| Crystal | Space group | Case | measured | Method | Remark | Result |
|---|---|---|---|---|---|---|
| MoSnSe₄ | P6̄m2, no. 187 | fixed MoReSe₄ cell | - | LDA | - | DOS within ~0.2 eV of E_F 0.341 states/eV per atom |
| MgCdHgSe₃ | P3m1, no. 156 | - | - | r2SCAN | - | θ_D from elastic constants 181.5 K |
| Lu₂Ni₃Si₅ | Ibam, no. 72 | - | - | PBE | - | DOS within ~0.4 eV of E_F 0.276 states/eV per atom |
| K2TaNbO6 | P4/mmm | - | - | SevenNet-0 (machine-learned potential) | - | θ_D from elastic constants 608.8 K |
| NbVO₄ | Cmmm, no. 65 | - | - | vdW-DF2 | - | DOS(E_F) 0.615 states/eV per atom; DOS spin polarization near E_F 88.66 %; maximum local spin moment 1.702 μB |
| InGa2PBi2 | I-4m2 | -1.5% biaxial strain in the (001) plane | - | r²SCAN+rVV10 | doubtful: the average over energy may be far from the value at the Fermi level itself, and can even change the other way | DOS within ~0.2 eV of E_F 0.104 states/eV per atom |
| L10 FePd | P4/mmm | at 1.5 GPa | - | r2SCAN | doubtful: it includes the strain energy of another functional's geometry | enthalpy relative to the CsCl-type phase -106.7 meV atom⁻¹ |
| Pt₂Ni₂GeSi₃ | P4mm, no. 99 | biaxially strained by -2% in the (001) plane | - | PBE | - | a 3.291 Å; unit cell dimension c 9.992 Å; density 10.20 g/cm3; average nearest-neighbor distance 2.368 Å; minimum first-shell coordination distance d_min of Pt 2.432 Å; longest center-to-vertex distance in the Pt coordination polyhedron 2.972 Å |
| Co₄NiSi₁₀ | R3̄m, no. 166 | biaxially strained by +0.8% in the (101̄0) plane | - | PET-OMAD-S (machine-learned potential) | - | average volume per atom 12.7 Å^3/atom |
| HAsTe₃ | R3̄, no. 148 | - | - | PBE+D3(BJ) | - | DOS within ~0.2 eV of E_F 0.464 states/eV per atom |
| Fe₂RhCo | Cmmm, no. 65 | - | - | PBEsol | - | total magnetic moment per atom 2.12 μB per atom |
| NaGdSSe | R3m, no. 160 | biaxially strained by -3% in the (0001) plane | - | PBEsol | - | (0001) out-of-plane strain 2.425 % |
| Cu3Au-type NiPt₃ | - | - | - | PBEsol | - | a 3.825 Å; density 19.11 g/cm3; average nearest-neighbor distance 2.704 Å |
| NaSnSb | P6₃mc, no. 186 | - | - | PET-MAD-S 1.6 (machine-learned potential) | - | G_VRH 14.79 GPa; polycrystalline Young's modulus (Hill) 37.62 GPa; elastic stiffness coefficient c11 57.71 GPa; elastic stiffness coefficient c12 17.60 GPa; elastic stiffness coefficient c13 19.76 GPa; elastic stiffness coefficient c33 29.56 GPa |
| LiGaGe | P63mc | +1% biaxial strain in the (0001) plane | - | rSCAN | doubtful | DOS within ~0.2 eV of E_F 0.034 states/eV per atom |
| low-temperature 2H-barium manganite | - | - | a = 9.847, c = 4.808 Å (diffraction); BaMnO3 (β, hexagonal, P63/mmc): density 6.07 g/cm³ (pycnometry) | PBEsol | - | a 9.834 Å; unit cell dimension c 4.892 Å; density 5.843 g/cm3; average nearest-neighbor distance 2.072 Å; minimum first-shell coordination distance d_min of Ba 2.778 Å; longest center-to-vertex distance in the Ba coordination polyhedron 2.871 Å |
| LaCuOSe | P4/nmm | -0.8% biaxial strain in the (001) plane | - | PBEsol | - | (001) out-of-plane strain 0.954 % |
| Be₄ReGa | F4̄3m, no. 216 | under uniaxial strain of +3% in the [111] direction, other dimensions fixed | - | PBEsol | - | average nearest-neighbor distance 2.275 Å; minimum first-shell coordination distance d_min of Re 2.551 Å; longest center-to-vertex distance in the Re coordination polyhedron 2.701 Å |
| Fe3Ga | Fm-3m | on the lattice of Fe3Si | - | PBEsol | - | average nearest-neighbor distance 2.395 Å; mean distance d_avg of the 8 nearest atoms from the Ga site 2.395 Å |
| ScSb₃Se₂Te₄ | - | 2D sheet | - | PBE | - | average nearest-neighbor distance 2.843 Å; thickness excluding van der Waals radii 7.088 Å; a 4.162 Å; b 7.353 Å; mean distance d_avg of the 6 nearest atoms from the Sc site 2.877 Å |
| Re₂MnO₆ | P4₂/mnm, no. 136 | - | - | PBE+U | - | formation energy from the elements -1.97 eV/atom |
| TiPtSi | Pnma, no. 62 | biaxially strained by -4.5% in the (001) plane | - | HSE06 | - | calculated bandgap energy 0.00 eV |
| Pb2Ti2P3Cl3 | P-6m2 | at 1.5 GPa | - | PBEsol | - | DOS within ~0.2 eV of E_F 0.400 states/eV per atom |
| AlGaPAs | I212121 | - | - | PBE0@PBE | - | calculated bandgap energy 2.51 eV |
| cubic perovskite PbSnO3 | Pm-3m | - | PbSnO3 (Fd-3m): volume 15.39 Å³/atom (diffraction) | MACE-MPA-0 (machine-learned potential) | - | average volume per atom 14.0 Å^3/atom |
| Ba₂FeSnO₆ | Fm3̄m, no. 225 | - | - | PBE | - | average volume per atom 13.8 Å^3/atom |
| CaSrTi₂O₆ | Amm2, no. 38 | biaxially strained by -1% in the (001) plane | - | PBEsol | - | electron effective mass 0.62 m_e |
| zirconium titanate | P2₁2₁2, no. 18 | biaxially strained by -0.5% in the (010) plane | unstrained ZrTiO4 (alloy, Pbcn): band gap 3.65 eV (diffuse reflectance at room temperature) | PBE | - | calculated bandgap energy 2.67 eV |
| CaCdZn2O4 | Amm2 | +3% biaxial strain in the (010) plane | - | GW (G₀W₀@PBE) | - | calculated bandgap energy 1.51 eV |
| GeSiN₂O | Cc, no. 9 | - | - | GW (G₀W₀@PBE) | - | calculated minimum direct band gap 5.755 eV |
| YGaAl₂N₄ | Pm, no. 6 | - | - | GW (G₀W₀@PBE) | - | calculated bandgap energy 3.20 eV |
| ZrMoN2 | R-3m | - | - | optB88-vdW | - | formation energy from the elements -1.37 eV/atom |